Computed values

At the PBEsol+D3(BJ) level, AlAsGeSe [P3m1] (lattice parameters set to AlAsSiSe values) (remark: doubtful: the gap is so narrow that the bands may be crossed or inverted) shows a calculated smallest direct gap of 0.994 eV.

At the DFT-PBEsol level, LiCuAl$_{2}$Se$_{4}$ [I-42m] shows a calculated smallest direct gap of 1.353 eV.

According to DFT (LDA), LaLu$_{2}$NO$_{2}$ [P-3m1] has an E$_{f}$ of -2.96 eV atom⁻¹.

According to LDA+SOC, Fe$_{3}$Rh [Pm-3m] (remark: not the ground state) has a density of states within about 0.2 eV of the Fermi energy of 1.755 states/eV per atom, a largest on-site spin moment of 2.360 μB and a largest absolute orbital contribution to an atom's magnetic moment of 0.096 μB.

At the WC level, tetragonal LaVO$_{4}$ [I4$_{1}$/amd] shows a calculated energy gap of 3.03 eV. Measurements on LaVO4 (monoclinic monazite, P21/c) find a band gap of 3.5 eV (powder).

According to DFT-HSE06, Ti$_{4}$Ru$_{4}$C$_{3}$N [I4mm] has a density of states within about 0.4 eV of the Fermi energy of 0.410 states/eV per atom.

At the DFT-PBEsol level, ZrTa$_{2}$PdZn$_{2}$ [I4mm] shows a density of states within about 0.4 eV of the Fermi energy of 0.825 states/eV per atom and a maximum zone-centre vibrational frequency of the computational cell of 226.0 cm-1.

According to DFT-PBEsol, wurtzite CdTe [P6$_{3}$mc] ((11-20) biaxial strain, ε = -0.75%) (remark: doubtful) has a static dielectric constant κ of 11.4. In experiments on unstrained CdTe (zincblende, F-43m), the static permittivity is 10.2 (300 K).

According to DFT-HSE06, SrInP [P3m1] has a calculated smallest direct gap of 0.933 eV.

At the LC-ωPBE level, rocksalt MgO (under uniaxial strain of +0.5% in the [111] direction) shows an average volume per atom of 9.3 A^3/atom. When unstrained MgO (Fm-3m) is measured, the volume is 9.31 Å³/atom (296 K, diffraction).

At the SevenNet-l3i5 (machine-learned potential) level, In$_{4}$AlN$_{2}$Sb$_{3}$ [R3m] shows a G$_{Hill}$ of 10.94 GPa, a VRH-averaged elastic modulus E of 30.51 GPa, an elastic constant C$_{11}$ of 56.11 GPa, an elastic constant C$_{12}$ of 41.25 GPa, an elastic constant C$_{13}$ of 39.51 GPa and an elastic constant C$_{33}$ of 91.84 GPa.

At the TPSS level, Ga3BP3Sb [P3m1] shows a density of states within about 0.2 eV of the Fermi energy of 0.137 states/eV per atom.

According to DFT-PBEsol, K$_{4}$SiCN$_{4}$ [C2/m] has an average volume per atom of 19.6 A^3/atom.

At the DFT-PBEsol level, ordered Ga$_{0.25}$Al$_{0.75}$N [Amm2] ((001) biaxial strain, ε = -0.5%) shows a calculated energy gap of 3.07 eV. As measured, Ga0.25Al0.75N (alloy, wurtzite, P63mc) has a band gap of 5.25 eV (film, 300 K, deep-UV photoluminescence).

At the DFT-PBEsol level, CrMnAl [I4mm] shows a bulk modulus B$_{0}$ of 213 GPa.

At the HSE06+D3 level, HgF [I4/mmm] (pressurized to 8 GPa) (remark: doubtful: two programs disagree under rVV10) shows a calculated energy gap of 1.23 eV.

According to DFT-PBEsol, HfThF$_{8}$ [I-4m2] has a min. optical phonon freq. at Γ (imag. as negative) of 65.18 cm-1, an average electronic part of the relative permittivity of 2.591, a polarization-averaged long-wavelength refractive index of 1.610 and a double refraction (n$_{e}$ − n$_{o}$) of -0.100.

According to DFT-PBEsol, ordered Mg$_{0.6}$Zn$_{0.4}$O [I4/mmm] (pressurized to 3 GPa) (remark: without LO-TO splitting) has an ω$_{max}$(Γ) of 619 cm-1.

At the DFT-HSE06 level, Hf$_{3}$CN$_{2}$ [P-3m1] shows a calculated energy gap of 0.00 eV.

According to SevenNet-l3i5 (machine-learned potential), V5Co [Cmmm] (remark: without LO-TO splitting) has an ω$_{max}$(Γ) of 250 cm-1.

According to DSH, SbTeI [P3m1] has a calculated energy gap of 1.24 eV. In the lab, SbTeI (phase not stated) shows an optical gap of 1.28 eV (in the basal plane, light polarised E perpendicular to c).

According to DFT-PBEsol, TiNiPt$_{3}$ [Cm] has a speed of sound (longitudinal, polycrystalline) of 4.730 km/s, a polycrystalline shear wave velocity of 2.309 km/s and a Debye characteristic temperature from elastic data of 319.6 K.

According to DFT-r2SCAN, ordered AlAs$_{0.4}$Sb$_{0.6}$ [I-4m2] has an electron effective mass of 0.19 m_0.

According to DFT-r2SCAN, Al$_{3}$Co$_{4}$Si$_{4}$ [I-43m] (lattice parameters set to Mg$_{3}$Co$_{4}$Si$_{4}$ values) has a density of states within about 0.4 eV of the Fermi energy of 0.363 states/eV per atom.

According to PBEsol+DMFT, MoTi$_{2}$Al [Fm-3m] has a largest persistent d-electron local moment in the paramagnet of 0.099 μB, a largest instantaneous d-shell magnetic moment of 1.665 μB and a mass enhancement factor of 1.148.

At the DFT-PBEsol level, KN$_{3}$ [R-3m] shows a min. optical phonon freq. at Γ (imag. as negative) of 125.5 cm-1, an average electronic part of the relative permittivity of 2.227, a polarization-averaged long-wavelength refractive index of 1.492 and a double refraction (n$_{e}$ − n$_{o}$) of 0.382. When KN3 (I4/mcm) is measured, the electronic permittivity is 2.3 and the size of the birefringence is 0.14 (at 589 nm, approximate value).

According to MS0, Ti$_{2}$Ga$_{3}$B [Imm2] has a density of states within about 0.4 eV of the Fermi energy of 0.303 states/eV per atom.

According to PET-OMat-S (machine-learned potential), Co$_{4}$Al$_{3}$GaGe$_{4}$ [I4mm] has a min. optical phonon freq. at Γ (imag. as negative) of 103.3 cm-1.

According to DFT-HSE06, B3PAsSb [P3m1] has an E$_{f}$ of 0.02 eV atom⁻¹.

At the DFT-HSE06 level, In3Ga2P5 [Imm2] shows a calculated energy gap of 1.74 eV.

According to DFT-r2SCAN, Ta3Nb5Pt2 [Amm2] has an average volume per atom of 17.4 A^3/atom.

According to PET-OMat-S (machine-learned potential), BaGa$_{3}$Al$_{4}$ [P4/mmm] has an average volume per atom of 21.6 A^3/atom.